DFT results

hexagonal Hf2TaMn3 in P63/mmc, No. 194 by r2SCAN+rVV10 => V/N 16.4 Å³ per atom
rhombohedral TaV2C2 in R-3m, No. 166 by DFT-r2SCAN => V/N 11.1 Å³ per atom
orthorhombic Ag2S in Cmcm, No. 63 by r2SCAN+rVV10 => V/N 19.4 Å³ per atom [experiment: Ag2S (P21/c): volume = 18.93 Å³/atom (diffraction)]
Sc8TcSi7O28 in Cm by r2SCAN0 => V/N 11.6 Å³ per atom
orthorhombic Rh2CuZn3 in Cmmm, No. 65 by DFT-r2SCAN => V/N 13.1 Å³ per atom
Li3Sr2Sn5 in Ibam by DFT-r2SCAN => V/N 26.0 Å³ per atom
hexagonal La2Ni2I in P63/mmc, No. 194 by r2SCAN+rVV10 => V/N 25.7 Å³ per atom
hexagonal VB2 by DFT-PBEsol => V/N 7.7 Å³ per atom [experiment: volume = 7.93 Å³/atom (295 K, diffraction)]
hexagonal Ti15In in P-6m2, No. 187, nonmagnetic calculation by DFT-r2SCAN => V/N 17.5 Å³ per atom
La3Ni3Sb4 in I-43d by DFT-r2SCAN => V/N 23.3 Å³ per atom
orthorhombic Fe48CuSn15 in Fmm2, No. 42 by DFT-r2SCAN => V/N 14.0 Å³ per atom
B2 LiMg in Pm-3m, No. 221 by DFT-r2SCAN => V/N 20.3 Å³ per atom